Computed values

| compound | symmetry | system | theory | volume [Å³ per atom] | experimental value |
|---|---|---|---|---|---|
| Bi2Te3-type indium(III) telluride | - | - | r2SCAN+D3(BJ) | 31 | In2Te3 (F-43m): volume 35.18 Å³/atom (diffraction) |
| C28H24N2O4S4 | P-1 | at 1.5 GPa | PET-MAD-S 1.6+D3(BJ) (machine-learned potential) | 9 | C28H24N2O4S4 (P-1) at ambient pressure: volume 10.78 Å³/atom (296 K, diffraction) |